Computed values

Crystal  Space group  Theory  Remark  Result  expt.
CdGaAsS  R3m  HSE06 hybrid DFT  -  calculated smallest direct gap 1.35 eV; D_calc 4.99 g cm⁻³; decomposition energy ΔE_d (compound minus competing phases) 13 meV atom⁻¹  -
MgZnS2  Pna21  HSE06 hybrid DFT  -  calculated smallest direct gap 4.03 eV  -
AlCd2AgSe4  Pmn2_1  r2SCAN meta-GGA  -  calculated smallest direct gap 1.41 eV  -
ν-DyBO3  -  HSE06 hybrid DFT  4f levels left out  calculated smallest direct gap 7.28 eV  -
Cu2SrGeS4  I-42m  HSE06 hybrid DFT  -  calculated smallest direct gap 1.87 eV  -
IrInO4  P2_1/c  r²SCANh  -  calculated smallest direct gap 1.05 eV; D_calc 8.81 g cm⁻³; decomposition energy ΔE_d (compound minus competing phases) 36 meV atom⁻¹  -
thortveitite-type Sc2Ge2O7  -  HSE06 hybrid DFT  -  calculated smallest direct gap 6.40 eV  -
NbLi3S4  P-43m  HSE06 hybrid DFT  -  calculated smallest direct gap 4.06 eV  -
ZnN6  P2_1/c  HSE06+D3  -  calculated smallest direct gap 5.38 eV; D_calc 2.56 g cm⁻³; decomposition energy ΔE_d (compound minus competing phases) 487 meV atom⁻¹  -
BaSr2O3  Immm  HSE06 hybrid DFT  -  calculated smallest direct gap 3.94 eV; D_calc 5.40 g cm⁻³; decomposition energy ΔE_d (compound minus competing phases) 23 meV atom⁻¹  -
Pb2MgWO6  Fm-3m  HSE06 hybrid DFT  -  calculated smallest direct gap 3.83 eV; calculated band gap in the presence of spin-orbit coupling 3.42 eV  -
BiMnO3  C2/c  r²SCAN+U  -  calculated smallest direct gap 0.35 eV  band gap 0.9 eV (monoclinic distorted perovskite, powder, soft X-ray emission and absorption)
In2Se2S  P6_1  HSE06 hybrid DFT  -  calculated smallest direct gap 2.14 eV; calculated band gap in the presence of spin-orbit coupling 2.05 eV; D_calc 4.84 g cm⁻³; decomposition energy ΔE_d (compound minus competing phases) 2 meV atom⁻¹  -
TaCuRb2Te4  Fddd  HSE06 hybrid DFT  -  calculated smallest direct gap 2.11 eV  -
CaInO4B  Pnma  HSE06 hybrid DFT  -  calculated smallest direct gap 4.67 eV  -
In2GeSe  I-42d  HSE06 hybrid DFT  -  calculated smallest direct gap 0.42 eV  -